trigonal InAlN2 [P3m1, #156] (+3% axial strain in the [0001] direction) was studied in HSE06@PBE, where its computed Eg^dir equals 1.626 eV. As measured, Al0.5In0.5N (alloy, wurtzite, P63mc) has an optical gap of 2.56 eV (film, sputtered on sapphire, degenerate n-type 10^20-10^21 cm-3, Burstein-Moss shifted). Within GGA-PBE, trigonal AgCu2Al [P3m1, #156] (at the lattice parameters of AgCu2Sn) is found to have a mean nearest-neighbor separation of 2.654 Å and an average of the 14 shortest interatomic distances from the Al site of 2.972 Å. ScBi2AlO6 [R3] was studied in AM05 (remark: doubtful), where its directional harmonic mean hole mass ⟨1/mh*⟩⁻¹ equals 1.880 mₑ. Al4As3Sb [R3m] (+2% biaxial strain in the (0001) plane) was studied in PET-OMAD-S (machine-learned potential) (remark: without LO-TO splitting), where its highest-frequency Γ mode without LO–TO splitting equals 355 cm^-1. orthorhombic GeSiO4 [Cmmm, #65] (-1.5% axial strain in the [100] direction) was studied in GGA-PBEsol, where its cell volume per atom equals 8.5 A^3/atom. Within r²SCAN, trigonal Cd3HgS4 [P3m1, #156] (at the lattice parameters of Cd3HgSe4) (remark: without LO-TO splitting) is found to have a highest-frequency Γ mode without LO–TO splitting of 247 cm^-1. Within LDA, trigonal Cu2GaAlO4 [P-3m1, #164] (uniaxially strained by +1% along [11-20], zero transverse strain) is found to have a strain energy of 0.883 meV/atom and a uniaxial stress (tension positive) of 2.739 GPa. CuPt-ordered InGaSb2 was studied in PET-MAD-S 1.6 (machine-learned potential), where its cell volume per atom equals 32.0 A^3/atom. orthorhombic HfTa3Si4 [Pmmm, #47] was studied in PET-OMAD-S (machine-learned potential), where its heat of formation equals -0.35 eV/atom. Within r²SCAN, monoclinic Cs2AuCuO2 [C2/m, #12] is found to have a CBM effective mass of 1.02 mₑ. Within GGA-PBE, NiSe [P42/mmc] (remark: without LO-TO splitting) is found to have a highest-frequency Γ mode without LO–TO splitting of 306 cm^-1. Within revPBE, WMoSe4 [P-6m2] (remark: doubtful: it includes the strain energy of another functional's geometry) is found to have a heat of formation of -0.54 eV/atom. tetragonal Si3GeSn2 [I-4m2, #119] (P = 3 GPa) was studied in LDA, where its computed electronic band gap equals 0.34 eV. Within GGA-PBEsol, Co [Fm-3m] (remark: doubtful) is found to have a cell volume per atom of 10.0 A^3/atom. In the lab, Co (Fm-3m) shows a volume of 11.17 Å³/atom (diffraction). Mn4Se3Te [Pmm2] (-3.6% uniaxial strain along [100]) was studied in GGA-PBE, where its cell volume per atom equals 19.8 A^3/atom. Within GGA-PBEsol, orthorhombic HfNb2TiO8 [Cmm2, #35] (+3% axial strain in the [001] direction) (remark: doubtful) is found to have a D(E) averaged from about 0.4 eV below to about 0.4 eV above EF of 0.573 states/eV per atom.